Task: estimate the LDA result for a 2D sheet of Sb2SSeTe (R3m) (1 layer) (remark: doubtful: it includes the strain energy of another functional's geometry).
Answer: formation enthalpy -0.17 eV atom⁻¹

Task: estimate the r2SCAN result for the (110) facet of zinc-blende Sn0.5Ge0.5 (10.8 Å film, hydrogen-capped) (remark: doubtful: it includes the strain energy of another functional's geometry).
Answer: excess energy per unit surface area vs. the bulk and free H2 molecules 0.447 J/m2

Q: What does PBE+D3(BJ) give for In3GaAs2Sb2 (P3m1)?
A: The calculated occupied-unoccupied gap is 0.000 eV.

Task: estimate the PBEsol result for As substituting for S (next to 2 Hg and 2 Mn) in MnHg2S3 (I-4m2) (1 in 12).
Answer: substitution energy 1.43 eV

Q: What does GFN1-xTB (tight binding) give for NbW2MoSe8 (P-6m2)?
A: The bulk elastic modulus is 52 GPa.

Task: estimate the MACE-MPA-0 (machine-learned potential) result for ZnAl2Se2Te2 (C2).
Answer: formation enthalpy -0.66 eV atom⁻¹

Q: What does PBEsol give for MgZnGeO4 (Imma) (remark: doubtful)?
A: The mh* (harmonic average over directions) is 1.359 m_0.

Task: estimate the PBEsol result for a neutral silver-site vacancy in scheelite-type silver perrhenate (48-atom cell, from the pure elements) (remark: doubtful: it includes the strain energy of another functional's geometry).
Answer: energy of formation 1.20 eV

Q: What does PBEsol give for substitutional arsenic on the sulfur site in MnS (manganese sulfide) (R-3m) (1 in 14) (remark: doubtful)?
A: The net μ_spin per cell is 0.006 μ_B and the largest atomic spin magnetic moment is 4.464 μ_B.

Q: What does LDA give for a neutral cadmium-site vacancy (site 5 of 5) in Cd5Zn2SSe6 (R3m) (42-atom cell, from the pure elements) (remark: doubtful: it includes the strain energy of another functional's geometry)?
A: The energy of formation is 3.42 eV.

Q: What does PET-OMat-S (machine-learned potential) give for substitutional cobalt on the platinum site in Ti2Pt2SiGe (P-4m2) (1 in 8)?
A: The substitution energy is 0.70 eV.

Task: estimate the PBEsol result for a neutral molybdenum-site vacancy (site 1 of 2) in ordered W0.5Mo0.5N (P3m1) (32-atom cell).
Answer: mean radial displacement of the defect's first coordination shell (positive outward) 0.020 Å and maximum atomic displacement in the host lattice 0.173 Å

Q: What does PBEsol give for the (001) facet of CoNiSi2 (P21) (13.3 Å film)?
A: The nearest-neighbor distance averaged over all atoms is 2.303 Å, the geometric slab thickness excluding atomic radii is 11.87 Å and the separation of the closest pair of atoms is 2.266 Å.

Task: estimate the HSE03 result for a 2D sheet of Ga6Te3Se2S (remark: doubtful).
Answer: ionisation energy 5.93 eV

Q: What does PBE give for a neutral Al vacancy (site 1 of 3) in InAlN2 (P3m1) (36-atom cell)?
A: The mean radial displacement of the defect's first coordination shell (positive outward) is 0.419 Å and the maximum atomic displacement in the host lattice is 0.463 Å.

Q: What does PBEsol give for the (110) facet of ordered Nb0.5Ta0.5C (P4/mmm) (8.9 Å film)?
A: The surface energy is 1.79 J/m2.

Q: What does PET-OMat-S (machine-learned potential) give for IrCoGe2 (P21)?
A: The average volume per atom is 14.2 Å^3/atom.

Task: estimate the PBEsol result for InGaBAs3 (P3m1).
Answer: average volume per atom 21.4 Å^3/atom

Q: What does PBE give for InGa5P5As (P3m1)?
A: The bulk elastic modulus is 70 GPa.

Q: What does PBEsol give for AlF3 (Pm-3m)?
A: The average volume per atom is 11.7 Å^3/atom.
Measurements on AlF3 (R-3c) find a volume of 10.92 Å³/atom (diffraction).

Task: estimate the SevenNet-l3i5 (machine-learned potential) result for a neutral oxygen-site vacancy (next to 2 Nb) in Pb2TiNbO6 (P4/mmm) (30-atom cell, from the pure elements).
Answer: energy of formation 5.02 eV

Q: What does HSE06@PBE give for the (010) facet of Ge5Si (Imm2) (18.2 Å film, hydrogen-capped)?
A: The electron affinity is 3.63 eV.

Q: What does r2SCAN give for Cd3Hg3Be5ZnS12 (P31m)?
A: The average volume per atom is 20.1 Å^3/atom.

Q: What does HSE06@PBE give for a (11-20)-oriented slab of ordered In0.5Ga0.5Sb (about 9 Å thick, with P for the outermost Sb)?
A: The electron affinity is 3.67 eV.